Simulation summary

HSE06 hybrid DFT predicts that Zn2InSbO6 (R3) has a cell volume per atom of 11.3 Å³/atom.

r2SCAN meta-GGA predicts that SrCa5O6 (C2/m) has a cell volume per atom of 14.3 Å³/atom.

HSE06+D3 gives TlHClF (No. 46) a cell volume per atom of 21.3 Å³/atom.

When SnNb2O6 (C2/c) is measured, the volume is 12.87 Å³/atom (diffraction). r2SCANh predicts that SnNb2O6 (C2/c) has a cell volume per atom of 12.9 Å³/atom.